Computed values

- tetragonal HfO2: DFT (PBEsol) volume 10.7 Å³ per atom [measured: HfO2 (P21/c): volume = 11.53 Å³/atom (diffraction)]
- Sn2Zn3SeTe4 (Cm): PET-MAD-S 1.6 (machine-learned potential) energy of formation -0.35 eV per atom
- NiSi2 (Fm-3m), -1.2% biaxial strain in the (001) plane: DFT-LDA (remark: without LO-TO splitting) top optical phonon 348 cm⁻¹
- rhombohedral Ga4AlN5 (R3m), [1-100]–[0001] shear strain: +2.25%: DFT (PBEsol) computed band gap 2.01 eV [measured: Al0.2Ga0.8N (alloy, P63mc): optical gap = 3.88 eV (film, 298 K, n-type, on sapphire, transmission cut-off near 320 nm, optical transmission)]